DFT results

Rb2CuTaS4 (F222) / r2SCAN+rVV10 / formation energy -1.3 eV per atom
Na2InSb (Fm-3m) / r2SCAN+rVV10 / mean atomic volume 26 Å3/atom
PbB2O3F2 (P31m) / DD-RSH-CAM with spin-orbit coupling / calculated electronic band gap 7.8 eV
LiRu2Si2 (I4/mmm) / DFT-r2SCAN / density 5.62 g/cm^3 / cohesive energy of the solid 5.12 eV per atom / DOS at EF 0.60 per eV per atom
Mg2SnS4 (I-4) / r2SCAN+rVV10 / mean atomic volume 24 Å3/atom
InCl (Pnma) / r2SCAN+rVV10 / density 4.42 g/cm^3 / cohesive energy of the solid 2.97 eV per atom; vs expt.: InCl (P213): cohesive energy = 2.95 eV per atom; InCl (cubic, P213): density = 4.19 g/cm³ (298 K)
Cs2NbOF5 (I4mm) / r2SCAN+rVV10 / net magnetization 0.0 μ_B/atom
RbGaH2 (Cmcm) / DFT-HSE06 / mean atomic volume 20 Å3/atom; vs expt.: RbGaH2 (Pnma): volume = 19.94 Å³/atom (298 K, diffraction)
Mn3Ni4Cu2Al3 (Immm) / DFT-PBE / net magnetization 1.0 μ_B/atom
IrPSe (P213) / HSE06 with spin-orbit coupling / calculated electronic band gap 2.2 eV
NbBeSi (P4/nmm) / DFT-PBE / K0 164 GPa
CuZnGaSe3 (Cc) / DFT-HSE06 / calculated smallest direct band-gap energy Eg,dir 1.28 eV
Cu2Sb-type MnAlGe (P4/nmm), double counting: fixed, kelvin: 600 / PBEsol+DMFT at 600 K with a fixed double counting, paramagnetic / paramagnetic DMFT band gap 0.0 eV / largest long-lived local moment of the paramagnet along a single axis from dynamical mean-field theory 2.1 μ_B / largest equal-time local moment ⟨m_z²⟩^(1/2) from dynamical mean-field theory (DMFT) 2.71 μ_B; vs expt.: MnAlGe (P4/nmm): band gap = 0 eV (metallic, no gap)
Ba2CuO2Br (R3m) / r2SCAN+rVV10 / mean atomic volume 25 Å3/atom; vs expt.: Ba2CuO2Br (R-3m): volume = 25.94 Å³/atom (diffraction)
Ta3W5MoAs (P4/nmm) / DFT-r2SCAN / calculated electronic band gap 0.0 eV
Al2SiC3 (P63mc) / DFT-PBE / density 3.02 g/cm^3 / signed distance to the hull of all other phases (positive above) 321 meV per atom / cohesive energy of the solid 5.64 eV per atom
Ta4V5Al3 (Amm2) / DFT-r2SCAN / density 9.63 g/cm^3 / cohesive energy of the solid 5.71 eV per atom / DOS at EF 0.97 per eV per atom
BaSrPdH4 (Pnma) / DFT-r2SCAN / net magnetization 0.0 μ_B/atom
1T-NiTe2 (P-3m1) / DFT-PBE / mean atomic volume 23 Å3/atom; vs expt.: volume = 22.94 Å³/atom (diffraction)
Ag2PdBr6 (P-31m) / r2SCAN+rVV10 / net magnetization 0.0 μ_B/atom
V(OH)2 (C2/m) / r2SCAN+rVV10 / net magnetization 0.0 μ_B/atom
KTlTe2 (I-4) / DFT-HSE06 / calculated electronic band gap 0.4 eV
BaRu2S2 (I4/mmm) / DFT-r2SCAN / net magnetization 0.0 μ_B/atom
LaPrN2 (P3m1), compare: mixture / DFT-PBEsol (remark: 4f levels left out) / volume V from the PBE functional revised for solids (PBEsol) 20.78 Å3/atom / E_f (PBEsol) -1.306 eV per atom